Computed values

Crystal	Symmetry	Method	Result	expt.
ScK2RbBr6	#146	MACE-MPA-0 (machine-learned potential)	minimum optical phonon frequency ω_min at the Γ point (imaginary modes negative) 33.22 1/cm	-
AlLiH2	#63	HSE	formation energy per atom -0.09 eV/atom	-
Ru2RhTa	#119	MACE-MPA-0 (machine-learned potential)	bulk modulus 280 GPa	-
zinc telluride (ZnTe)	#164	r²SCAN+rVV10	mean atomic volume 28.4 Å3/atom	ZnTe (F-43m): volume = 28.22 Å³/atom (diffraction)